DFT results

DFT-HSE06 predicts that Ti$_2$CO$_2$ (I$\bar{4}$m2, #119) (uniaxial [100] strain of +3%) has a calculated lowest direct band-gap energy E$_{dir}$ of 1.815 eV.
DFT-PBE gives an ultrathin sheet of InS (indium monosulfide) (at the lattice parameters of InSe) a calculated lowest direct band-gap energy E$_{dir}$ of 1.150 eV.
DFT (LDA) gives Sr3GaNbO7 (I4mm) (+2% biaxial strain in the (001) plane, other dimensions held) a calculated lowest direct band-gap energy E$_{dir}$ of 0.952 eV.
DFT-PBE predicts that rutile GeO2 (P42/mnm) has a calculated lowest direct band-gap energy E$_{dir}$ of 0.924 eV. When GeO2 (P42/mnm) is measured, the band gap is 4.68 eV (rutile, 10 K, optical absorption).
HSE06@PBE predicts that LiNbO3-type ZnGeO3 (R3c) (-2% biaxial strain in the (0001) plane) has a calculated lowest direct band-gap energy E$_{dir}$ of 3.683 eV.
r2SCAN+D3(BJ) gives CdBa$_2$TeS$_6$ (I4/m, #87) (P = 4.5 GPa) (remark: doubtful: it relaxed to a cell whose proportions differ from the given one's by over 8%) a calculated lowest direct band-gap energy E$_{dir}$ of 0.220 eV.
DFT (LDA) predicts that an isolated sheet of Ga3TeSeS (+0.75% equibiaxial in-plane strain) has a calculated lowest direct band-gap energy E$_{dir}$ of 1.739 eV.
GW (G0W0@PBE) gives zinc-blende boron phosphide (+2.4% (001) biaxial strain, out-of-plane dimension fixed) a calculated lowest direct band-gap energy E$_{dir}$ of 3.976 eV. In experiments on BP (F-43m), the smallest direct gap is 4.25 eV (film, photo- and electroreflectance).
DFT-HSE06 predicts that an ultrathin sheet of SnHfS$_4$ has a calculated lowest direct band-gap energy E$_{dir}$ of 1.869 eV.
GW (G0W0@PBE) predicts that AlBN$_2$ (R3m, #160) ((0001) in-plane biaxial strain of -0.5%) has a calculated lowest direct band-gap energy E$_{dir}$ of 5.513 eV.
DFT (LDA) gives HCoO$_2$ (Cmcm, #63) (remark: doubtful: the gap is so narrow that the bands may be crossed or inverted) a calculated lowest direct band-gap energy E$_{dir}$ of 0.023 eV.
DFT-r2SCAN predicts that zinc-blende gallium nitride (F$\bar{4}$3m, #216) has a calculated lowest direct band-gap energy E$_{dir}$ of 2.128 eV. When GaN (F-43m) is measured, the band gap is 3.27 eV (zinc-blende, approximate value).
PBEsol+D3(BJ) gives Zn$_5$HgS$_6$ (Pm, #6) a calculated lowest direct band-gap energy E$_{dir}$ of 1.232 eV.
DFT-r2SCAN predicts that ordered Ba$_{0.5}$Sr$_{0.5}$ZrO$_3$ (Amm2, #38) (uniaxial ε_[001] = +1%, ε$_⊥$ = 0) has a calculated lowest direct band-gap energy E$_{dir}$ of 4.149 eV.
HSE06@PBE predicts that an ultrathin sheet of PbS (lead sulfide) (at the lattice parameters of SnS) has a calculated lowest direct band-gap energy E$_{dir}$ of 2.023 eV.
MS2 gives ordered LiBr$_{0.75}$Cl$_{0.25}$ (Pm$\bar{3}$m, #221) a calculated lowest direct band-gap energy E$_{dir}$ of 6.077 eV.
r2SCANh gives Pb2SeSO6 (Pm, No. 6) a calculated lowest direct band-gap energy E$_{dir}$ of 4.132 eV.
r2SCAN0 predicts that Pb3Zr2TiO9 (Amm2) (-3% biaxial strain in the (100) plane) (remark: doubtful: the step to a band edge, which was taken from another method's bands, may not hold here) has a calculated lowest direct band-gap energy E$_{dir}$ of 5.090 eV.
SCAN predicts that MgZnO2 (P-4m2) (+1% biaxial strain in the (001) plane) has a calculated lowest direct band-gap energy E$_{dir}$ of 2.482 eV. In experiments on MgZnO2 (alloy, P63mc), the band gap is 4.5 eV (film).
DFT (LDA) predicts that GaInO$_3$ (P6$_3$/mmc, #194) ((0001) in-plane biaxial strain of +1.6%) has a calculated lowest direct band-gap energy E$_{dir}$ of 1.886 eV. Experiment gives unstrained GaInO3 (β-Ga2O3 type, C2/m) a band gap of 3.3 eV (approximate).
DFT-HSE06 predicts that an ultrathin sheet of MgAl$_2$H$_8$ (magnesium alanate) (under an in-plane biaxial strain of +1%) has a calculated lowest direct band-gap energy E$_{dir}$ of 6.018 eV.
HSE06@PBE predicts that SnPbBr$_2$I$_2$ (Pm, #6) ((001) in-plane biaxial strain of +2.4%) has a calculated lowest direct band-gap energy E$_{dir}$ of 2.488 eV.
GW (G0W0@PBE) predicts that rock-salt sodium fluoride (Fm$\bar{3}$m, #225) (under +3% shear between [001] and [110]) has a calculated lowest direct band-gap energy E$_{dir}$ of 10.24 eV. Measurements on unstrained NaF (Fm-3m) find a band gap of 11.5 eV (approximate value).
DFT-PBEsol gives Sc4InN5 (R-3m) (-0.75% uniaxial strain along [11-20]) a calculated lowest direct band-gap energy E$_{dir}$ of 1.261 eV.
BLYP predicts that an ultrathin sheet of SnS (tin monosulfide) has a calculated lowest direct band-gap energy E$_{dir}$ of 1.497 eV.
DFT (LDA) gives B1 rubidium fluoride a calculated lowest direct band-gap energy E$_{dir}$ of 5.890 eV. As measured, it has a band gap of 10.3 eV.
PBE0@PBE predicts that ordered Sn$_{0.125}$Si$_{0.375}$Ge$_{0.5}$ (Pmm2, #25) ((001) in-plane biaxial strain of -1%) has a calculated lowest direct band-gap energy E$_{dir}$ of 1.536 eV.
PBE0@PBE gives beta-NaS (P63/mmc) a calculated lowest direct band-gap energy E$_{dir}$ of 3.077 eV.
DFT-PBE predicts that AlInMgO$_4$ (R3m, #160) (uniaxial [1$\bar{1}$00] strain of +1%) has a calculated lowest direct band-gap energy E$_{dir}$ of 2.852 eV.
DFT (LDA) gives rhombohedral tungsten disulfide ((10$\bar{1}$0) in-plane biaxial strain of -1%) a calculated lowest direct band-gap energy E$_{dir}$ of 1.934 eV. In experiments on unstrained WS2 (3R, R3m), the smallest direct gap is 2.06 eV (77 K, A exciton transition energy, exciton binding not added).
DFT-PBEsol gives In2GaYN4 (Pm) (+1% uniaxial strain along [001]) a calculated lowest direct band-gap energy E$_{dir}$ of 0.704 eV.
PBEsol+D3(BJ) predicts that InGaPAs (Pmn21) (-1% biaxial strain in the (001) plane) has a calculated lowest direct band-gap energy E$_{dir}$ of 0.347 eV.